DFT results

* FeCoPtNi (Pmmm), under uniaxial strain of -1.5% in the [010] direction, other dimensions fixed: DFT-PBEsol magnetic moment 1.37 μB/atom [measured: unstrained FeCoPtNi (alloy, Fm-3m): saturation moment per atom 1.452 μB (50 K, isothermal magnetization)]